DFT results

Within the study of doping limits (r²SCAN+rVV10, against HSE06's band edges), Pd3P2S8 (space group P-3m1, trigonal) is found to have an upper limit of the Fermi level under n-type doping, measured down from the CBM of 0.22 eV.

A (212)-oriented surface of BeZn7Cu16Ge8S32 (space group P-42m, tetragonal) was studied in r2SCAN meta-GGA (remark: may be polar), where its surface formation energy equals 0.60 J m-2.

Hf4CN3 (space group R-3m) was studied in r2SCAN meta-GGA, where its incompressibility equals 271 GPa.

Co4AlGe3 (space group R3) was studied in GGA-PBEsol, where its shear modulus of elasticity equals 88 GPa and its Young's modulus equals 228 GPa.

Within r2SCAN meta-GGA, BiSc3Te2 (space group Immm) is found to have an elongation ratio of the Wulff shape of 1.02, a Wulff shape flatness of 1.001, a Wulff-shape surface energy Σγ_hkl A_hkl/ΣA_hkl of 0.38 J m-2, a formation energy of a 5-nanometer particle of -1.043 eV atom⁻¹ and a sphericity of the Wulff shape of 0.81.

Sb4Se3S3 (space group Pmc2_1, orthorhombic) was studied in QSGW, where its calculated band gap equals 1.70 eV. When Sb4Se3S3 (alloy, Pnma) is measured, the band gap is 1.33 eV (nanostructure, optical absorption).

L12 Pd3Ti (space group Pm-3m, cubic) was studied in r2SCAN meta-GGA, where its calculated band gap equals 0.00 eV.

Within HSE06 with spin-orbit coupling where it matters, averaged at 300 K, over all directions, silver cadmium tin telluride (Ag2CdSnTe4) (space group I-4, tetragonal) (carriers: holes) is found to have a HSE06 mean hole effective mass m_h* of 0.49 mₑ.

Within r2SCAN meta-GGA, a (110)-oriented surface of CsCl-type AgLi (space group Pm-3m, cubic) is found to have a WF of 3.41 eV.

Within HSE06+D3, Sb2OSe2 (space group C2/m) is found to have a volume of 22.1 Å^3/atom.

Within r²SCAN+rVV10, Rh7ReSe36Cl24 (space group P1) is found to have a volume of 26.0 Å^3/atom.

Within HSE06+D3, indium tin selenide (InSnSe3) (space group P-31m, trigonal) is found to have a formation energy of -0.46 eV atom⁻¹.

SnBeAsP (space group Cc, monoclinic) was studied in r2SCAN meta-GGA, where its incompressibility equals 73 GPa.

magnesium tantalum nitride (MgTa2N4) (space group Cmcm, orthorhombic) was studied in r2SCAN meta-GGA, where its density ρ equals 9.45 g/cm^3, its energy relative to competing phases equals 89 meV atom⁻¹ and its cohesive energy of the solid equals 6.46 eV atom⁻¹.

Calcium-site potassium (KCa) in ZnCaOS (space group P6_3mc, hexagonal) was studied in the study of a defect (r²SCAN, along one configuration coordinate), where its defect luminescence FWHM at 300 K equals 0.47 eV and its defect Huang-Rhys factor S equals 18.7.

Within r2SCAN meta-GGA, a (201)-oriented surface of Nb6OsAl intermetallic (space group Pm-3, cubic) is found to have a surface formation energy of 2.71 J m-2.